DFT results

trigonal BAl$_{7}$N$_{8}$ (space group P3m1) | PBEsol | calculated band-gap energy: 4.04 eV
InC (space group Fm-3m) | PBEsol | B$_{0}$: 144 GPa
Zn3GeSe4, sheet | PBE | mean nearest-neighbour distance: 2.555 Å | vertical distance between the top and bottom atoms: 1.423 Å | a: 7.095 Å | Zn-site bond length averaged over the 4 nearest neighbours: 2.532 Å
cubic Mo-Hg compound MoHg$_{7}$ (space group Fm$\bar{3}$m) | revTPSS (remark: doubtful: it includes the strain energy of another functional's geometry) | heat of formation: 0.21 eV per atom
monoclinic ordered Bi$_{2}$S$_{1.5}$Te$_{1.5}$ (space group Cm), +0.8% biaxial strain in the (100) plane | PBE+D3(BJ) | calculated E$_{g}$ (direct): 0.435 eV [experiment: unstrained Bi2S1.5Te1.5 (alloy, R-3m): band gap 0.2 eV (ARPES at 10-80 K)]
tetragonal NaBiSSe (space group I4$_{1}$md), -1.5% biaxial strain in the (110) plane | PET-OMAD-S+D3(BJ) (machine-learned potential) | volume: 22.7 Å³/atom
trigonal ordered Sn$_{0.2}$Si$_{0.8}$C (space group P3m1), at 6 GPa | PBE | volume: 11.3 Å³/atom
hexagonal MoSnS$_{2}$Te$_{2}$ (space group P$\bar{6}$m2), at 1.5 GPa | LDA | volume: 21.4 Å³/atom